Simulation summary

[r2SCAN] Li2YScO4 (I-4m2, #119): cell volume per atom = 11 Å³/atom
[r2SCAN] ReZn (R-3m, #166): cell volume per atom = 14 Å³/atom
[PBE] Ti3B8P6 (P-3m1, #164): cell volume per atom = 11 Å³/atom
[r²SCAN+U] LiAlO2 (Cmc2_1, #36), NM calculation: cell volume per atom = 8 Å³/atom; vs experiment: LiAlO2 (P41212): volume = 10.43 Å³/atom (345 K, diffraction)
[HSE06] LuBiWO6 (Pc): cell volume per atom = 13 Å³/atom
[r²SCAN+D4] AuI2Br (P2_1/c, #14): cell volume per atom = 37 Å³/atom
[r2SCAN] Mg3CrN4 (Pnma, #62): cell volume per atom = 12 Å³/atom
[r²SCAN+rVV10] CaICl (C2/m, #12): cell volume per atom = 34 Å³/atom
[r2SCAN] LiLaPtAs2 (P4/nmm, #129): cell volume per atom = 20 Å³/atom
[PBE] PrSb2O4I (P4/mmm, #123): cell volume per atom = 19 Å³/atom
[r2SCAN] KCuSe (P-6m2, #187): cell volume per atom = 24 Å³/atom; vs experiment: KCuSe (P63/mmc): volume = 24.06 Å³/atom (diffraction)
[r2SCAN] Li5Tc3O13 (P6_3, #173): cell volume per atom = 14 Å³/atom
[r²SCAN+U+rVV10] Cu2CoO3 (Pmmn, #59): cell volume per atom = 10 Å³/atom; vs experiment: volume = 9.98 Å³/atom (diffraction)
[r2SCAN] CaCu5-type GdFe5 (P6/mmm, #191): cell volume per atom = 15 Å³/atom; vs experiment: volume = 14.36 Å³/atom (diffraction)
[r2SCAN] Th2Rh3Si5 (Ibam, #72): cell volume per atom = 17 Å³/atom
[r2SCAN] TaOsBe (P-62m, #189): cell volume per atom = 14 Å³/atom
[r²SCAN+rVV10] klebelsbergite (Sb4O4(SO4)(OH)2): cell volume per atom = 14 Å³/atom; vs experiment: volume = 14.23 Å³/atom (diffraction)
[HSE06] TlGaO2 (I-42d, #122): cell volume per atom = 16 Å³/atom
[PBE] KSnAs (P6_3mc, #186): cell volume per atom = 33 Å³/atom; vs experiment: volume = 31.21 Å³/atom (diffraction)
[PBEsol] Li3Ti4O9 (C2/m, #12): cell volume per atom = 10 Å³/atom
[r²SCAN+U] Rb4Mn3Cl12 (Im-3m, #229): cell volume per atom = 27 Å³/atom
[PBE] TbRhPtGe (Pna2_1, #33): cell volume per atom = 18 Å³/atom
[HSE06] Li4NF (I4_1/a, #88): cell volume per atom = 10 Å³/atom
[r²SCAN+D3] CuTe2I (P21/c): cell volume per atom = 31 Å³/atom; vs experiment: volume = 30.99 Å³/atom (diffraction)